First-principles data

PW91 gives Al6Sc9CN14 (C2/m) (remark: doubtful: the moment doesn't fit the electron count, so bands are partly filled on this k-mesh) a largest spin moment on one atom of 0.199 μB.

r2SCAN+rVV10 predicts that H4FeMnO4 (P2/m) (remark: not the ground state) has a largest spin moment on one atom of 4.275 μB.

PBEsol gives In substituting for Si in Sn3Si3N8 (P-6) (1 in 6) a largest spin moment on one atom of 0.144 μB.

PBE gives N substituting for O (site 2 of 6) in SnSiO4 (P2) (4.17% N) (remark: doubtful) a largest spin moment on one atom of 0.541 μB.

r2SCAN gives VO2 (Pnma) a largest spin moment on one atom of 1.095 μB.

PBE predicts that LiCrSSe (R3m) has a largest spin moment on one atom of 2.778 μB.

r2SCAN predicts that SrEuAsI (R3m) has a largest spin moment on one atom of 6.555 μB.

PBEsol predicts that tellurium at the selenium position in MnSe (R-3m) (1/14 substitution) has a largest spin moment on one atom of 4.082 μB.

PBE+U gives VHfTi2O8 (Pm) a largest spin moment on one atom of 1.002 μB.

r2SCAN gives the (100) surface of MgCoO2 (Pmn21) (6.6 Å film) (remark: not the ground state) a largest spin moment on one atom of 2.412 μB.

r2SCAN+D3(BJ)-ATM gives the (100) surface of K4IrO4 (I4/m) (15.6 Å film) a largest spin moment on one atom of 1.165 μB.

HSE06 gives VCrP2Se8 (C2) a largest spin moment on one atom of 3.227 μB.

PBEsol gives Eu3Sb5O12 (I-43m) a largest spin moment on one atom of 6.008 μB.

r2SCAN predicts that ordered Ni2Zn0.5Cd0.5O4 (I-4) has a largest spin moment on one atom of 0.857 μB.

PW91 predicts that MnCdSe2 (R3m) has a largest spin moment on one atom of 4.236 μB.

Experiment gives LiCrS2 (P-3m1) an ordered moment of 2.26 μB (for Cr, powder neutron diffraction). revPBE gives LiCrS2 (C2/m) a largest spin moment on one atom of 2.833 μB.

PBEsol predicts that MnGeCl6 (R3) has a largest spin moment on one atom of 4.267 μB.

Experiment gives NiO (R-3m) an ordered moment of 2 μB (rhombohedral, for Ni, neutron diffraction). PW91 gives NiO (R-3m) a largest spin moment on one atom of 1.328 μB.

When CrF3 (R-3c) is measured, the ordered moment is 3 μB (for Cr, 4.2 K). PBEsol gives CrF3 (R-3c) a largest spin moment on one atom of 2.819 μB.

PBEsol gives a neutral Sn vacancy (site 2 of 2) in GeSn3Si2N8 (C2) (28-atom cell) (remark: doubtful) a largest spin moment on one atom of 0.514 μB.

PBE gives a (0001)-oriented Fe2O3 surface (R-3c) (8.9 Å thick film) a largest spin moment on one atom of 3.261 μB.

optB88-vdW predicts that a 2D slab of NiClI (R3m) (2 monolayers) has a largest spin moment on one atom of 1.332 μB.

PBE gives AlFeBi2O6 (R3) a largest spin moment on one atom of 3.957 μB.

PBEsol predicts that vanadium at the zirconium position in cubic perovskite ZrBaO3 (1/8 substitution) (remark: doubtful) has a largest spin moment on one atom of 0.901 μB.

PBE gives LiErO2 (I41/amd) (remark: doubtful: the run may have ended in a false, metastable or unconverged electronic or spin state) a largest spin moment on one atom of 2.837 μB.

Experiment gives Au5Eu (P6/mmm) an ordered moment of 7 μB (single crystal, for Eu, 2 K, saturation magnetisation). r2SCAN gives Au5Eu (P6/mmm) a largest spin moment on one atom of 6.521 μB.

PBEsol predicts that a (11-20)-oriented CrCuS2 surface (R3m) (6.9 Å thick film) has a largest spin moment on one atom of 2.599 μB.

PBE gives vanadium at the titanium position (site 1 of 3) in Ti3Pb2SrO9 (P4mm) (8.33% V-doped) (remark: doubtful) a largest spin moment on one atom of 0.731 μB.

AM05 predicts that VHfO4 (Cmmm) has a largest spin moment on one atom of 1.012 μB.

PBE predicts that tin at the bismuth position in BiNbLi2O6 (R3) (1/4 substitution) has a largest spin moment on one atom of 0.059 μB.

r2SCAN gives MoPO5 (P4/n) a largest spin moment on one atom of 0.872 μB.

PBEsol+D3(BJ) gives a neutral Cd vacancy in CdTe (P3m1) (36-atom cell) a largest spin moment on one atom of 0.000 μB.